* InB2Al2P5 (space group C2221): DFT (PBEsol) formation energy -0.16 eV per atom
* WCoSr2O6 (space group #225), -0.8% (001) biaxial strain: PET-OMat-S (machine-learned potential) volume 12.8 Å³ per atom [measured: unstrained WCoSr2O6 (P21/c): volume = 12.39 Å³/atom (diffraction)]
* CmPd3 (space group #221), uniaxial [110] strain of +3%, laterally clamped: rVV10 net magnetic moment 0.00 μB per atom
* NiCo6Fe2Sc3 (space group #166): PET-OMat-S (machine-learned potential) volume 13.3 Å³ per atom
* SO2 (space group Aea2), at 2 GPa: GW (G₀W₀@r²SCAN) calculated band gap 6.03 eV
* ZnBaNaSb (space group #216): PET-OMat-S+D3(BJ) (machine-learned potential) shear modulus (Hill average) 11.55 GPa, Young's modulus (Hill average) 30.27 GPa, elastic constant C11 42.99 GPa, elastic constant C12 18.48 GPa, elastic constant C44 11.10 GPa, Poisson's ratio (Hill average) 0.311
* Ba2N (space group R-3m): rev-vdW-DF2 volume 35.5 Å³ per atom [measured: volume = 35.03 Å³/atom (293 K, diffraction)]
* Cr2MoVN4 (space group P-6m2), -0.75% biaxial strain in the (0001) plane: PBEsol+DMFT largest lasting moment of a d shell in the paramagnet 0.562 μB, largest instantaneous moment of a d shell 1.956 μB, mass enhancement of the quasiparticles 1.594
* Ti2ZrSe6 (space group #162): rev-vdW-DF2 volume 22.7 Å³ per atom
* ordered Mg0.75Hg0.25Se (space group #25): DFT (PBEsol) bulk modulus 48 GPa
* PdCo4Fe (space group #191): PET-OMat-S (machine-learned potential) elastic constant C44 38.14 GPa, Poisson's ratio (Hill average) 0.336, longitudinal speed of sound in a polycrystal 5.328 km/s, transverse speed of sound in a polycrystal 2.648 km/s, elastic Debye temperature 386.6 K
* Sr3Ga2As4 (space group C2/m), -0.5% uniaxial strain along [010]: DFT (PBEsol) calculated band gap 0.00 eV